{"formula": "InPS4", "sg": "I-4", "case": "at 3 GPa", "experiment": "InPS4 (I-4) at ambient pressure: band gap 3.44 eV", "xc": "PBE+D3", "calculated smallest direct gap [eV]": 2.420}
{"formula": "ordered CuIn0.5Al0.5O2", "sg": "R-3m", "case": "under uniaxial strain of +3% in the [0001] direction, other dimensions fixed", "xc": "DFT-PBEsol", "calculated smallest direct gap [eV]": 1.108}
{"formula": "P-gold(I) bromide", "case": "under uniaxial strain of -0.75% in the [100] direction", "xc": "HSE06@PBE", "calculated smallest direct gap [eV]": 2.361}
{"formula": "InAl2P3", "sg": "I-4m2", "case": "using the InAl2As3 cell parameters", "xc": "GW (G0W0@PBEsol)", "calculated smallest direct gap [eV]": 2.072}
{"formula": "Ba2ZrSnO6", "sg": "P4/mmm", "case": "biaxial ε∥ = -2.4%, (001) plane", "experiment": "unstrained BaZr0.5Sn0.5O3 (alloy, Pm-3m): band gap 4.2 eV (UV-vis diffuse reflectance at room temperature)", "xc": "HSE06@PBE", "calculated smallest direct gap [eV]": 4.571}
{"formula": "naquite (iron monosilicide)", "experiment": "smallest direct gap 0.07 eV (cubic FeSi (B20), single crystal, 7 K, spectroscopic ellipsometry)", "xc": "DFT-PBEsol", "remark": "doubtful: the gap is so narrow that the bands may be crossed or inverted", "calculated smallest direct gap [eV]": 0.151}
{"formula": "SiSSe", "case": "2D slab", "xc": "HSEsol", "calculated smallest direct gap [eV]": 2.160}
{"formula": "ordered Ba0.5Sr0.5TiO3", "sg": "Pm", "case": "at 6 GPa", "experiment": "Ba0.5Sr0.5TiO3 (alloy, Pm-3m): smallest direct gap 3.96 eV (film, optical transmittance)", "xc": "PBE0", "calculated smallest direct gap [eV]": 4.531}
{"formula": "TaVNb2O10", "sg": "Cm", "case": "at 2.5 GPa", "xc": "rSCAN", "remark": "doubtful: the cells may differ in a second way, such as a distortion that only some of them made, so their differences needn't come from the stated change", "calculated smallest direct gap [eV]": 1.366}
{"formula": "t-selenium", "case": "biaxial ε∥ = -1.2%, (0001) plane", "experiment": "unstrained Se (P3221): smallest direct gap 1.95 eV (at an unstated temperature)", "xc": "optB88-vdW", "calculated smallest direct gap [eV]": 0.439}
{"formula": "KLaHf2O6", "sg": "Amm2", "case": "at 8 GPa", "xc": "PBE0@PBE", "calculated smallest direct gap [eV]": 6.196}
{"formula": "alpha-lithium aluminate", "case": "(0001) in-plane biaxial strain of +1.5%, no out-of-plane cell relaxation", "xc": "DFT-PBEsol", "calculated smallest direct gap [eV]": 6.093}
{"formula": "MgGa2SiO6", "sg": "P-6m2", "xc": "GW (G0W0@PBE)", "calculated smallest direct gap [eV]": 2.116}
{"formula": "wurtzite-stannite MgCu2SiS4", "experiment": "band gap 3.2 eV (powder, UV/Vis/NIR diffuse reflectance)", "xc": "PBE0", "calculated smallest direct gap [eV]": 3.687}
{"formula": "PtPdSe2S2", "sg": "P-1", "xc": "PBE0@PBE", "calculated smallest direct gap [eV]": 2.260}
{"formula": "scandium oxysulfide", "sg": "P63/mmc", "case": "under uniaxial strain of +1.5% in the [1-100] direction", "xc": "DFT-PBEsol", "calculated smallest direct gap [eV]": 2.600}